According to r²SCAN, rock-salt SnP (Fm-3m) has an atomic volume of 21.4 Å³/atom. At the GGA-PBE level, β-CoGa (-3.6% uniaxial strain parallel to [110]) shows an atomic volume of 11.9 Å³/atom. When unstrained CoGa (Pm-3m) is measured, the volume is 11.98 Å³/atom (diffraction). According to GGA-PBEsol, body-centered cubic Tl has an atomic volume of 28.3 Å³/atom. Experiment gives it a volume of 29.25 Å³/atom (diffraction). At the GGA-PBE level, bcc Fe (Im-3m) (-1% biaxial strain in the (001) plane) shows an atomic volume of 11.2 Å³/atom. In the lab, unstrained Fe (Im-3m) shows a volume of 11.78 Å³/atom (diffraction). According to PET-OMat-S (machine-learned potential), Pt4Au3 (No. 160) (+2% uniaxial strain parallel to [0001]) has an atomic volume of 16.6 Å³/atom. At the MACE-MPA-0 (machine-learned potential) level, Ca2In2O5 (Ima2) (+0.5% biaxial strain in the (001) plane) shows an atomic volume of 14.8 Å³/atom. According to SevenNet-0+D3(BJ) (machine-learned potential), inverse spinel MgIn2O4 (No. 74) has an atomic volume of 12.8 Å³/atom. At the GFN1-xTB (tight binding) level, In3AlP4 (No. 160) shows an atomic volume of 25.1 Å³/atom. According to PET-MAD-S 1.6+D3(BJ) (machine-learned potential), β-quartz SiO2 has an atomic volume of 13.6 Å³/atom. In the lab, it shows a volume of 13.23 Å³/atom (diffraction). According to GGA-PBEsol, Cd3Se2Te (No. 156) (ordered, space group P3m1, 33% unlike pairs) has an atomic volume of 30.2 Å³/atom. According to GGA-PBE, MnP-type NiSi (Pnma) has an atomic volume of 12.2 Å³/atom. Experiment gives it a volume of 12.15 Å³/atom (diffraction). According to GGA-PBE, Hg3ZnTe4 (No. 115) ((001) plane strained biaxially by +2.4%) has an atomic volume of 35.3 Å³/atom. According to GGA-PBEsol, CdHgZn3S5 (No. 160) ((0001) plane strained biaxially by +0.8%) has an atomic volume of 21.7 Å³/atom. According to PET-MAD-S 1.6 (machine-learned potential), ilmenite CdSnO3 ((11-20) plane strained biaxially by +4.5%) has an atomic volume of 13.6 Å³/atom. At the MACE-MPA-0 (machine-learned potential) level, Hf3Ti2MoN6 (Pm) (-0.8% biaxial strain in the (010) plane) shows an atomic volume of 10.7 Å³/atom. At the SevenNet-l3i5 (machine-learned potential) level, MgZnO2 (No. 156) ((0001) plane strained biaxially by +1%) shows an atomic volume of 12.4 Å³/atom. According to optB88-vdW, In2SSeTe (No. 160) has an atomic volume of 27.7 Å³/atom. According to r²SCAN, Si6GeC5 (No. 157) (+1.5% uniaxial strain parallel to [11-20]) has an atomic volume of 11.9 Å³/atom. According to SevenNet-0 (machine-learned potential), NbWV2O8 (No. 35) ((100) plane strained biaxially by -1.2%) (remark: doubtful: it relaxed to a cell whose proportions differ from the given one's by over 8%) has an atomic volume of 11.4 Å³/atom. According to MACE-MPA-0 (machine-learned potential), FeGe2SeTe2 (P3m1) (remark: not the ground state) has an atomic volume of 23.5 Å³/atom. At the LDA level, SrPbSnTiO6 (No. 82) ((100) plane strained biaxially by -1.5%) shows an atomic volume of 12.0 Å³/atom. According to r²SCAN, Cr3Si-type Nb3Si (pressure: 8 GPa) has an atomic volume of 15.9 Å³/atom. Experimentally, Nb3Si (Pm-3m) at ambient pressure has a volume of 18.79 Å³/atom (diffraction). According to GGA-PBEsol, GeSi6 (No. 160) ((0001) plane strained biaxially by +2%) has an atomic volume of 21.1 Å³/atom. According to r²SCAN, BaGe6N8 (No. 44) has an atomic volume of 13.9 Å³/atom.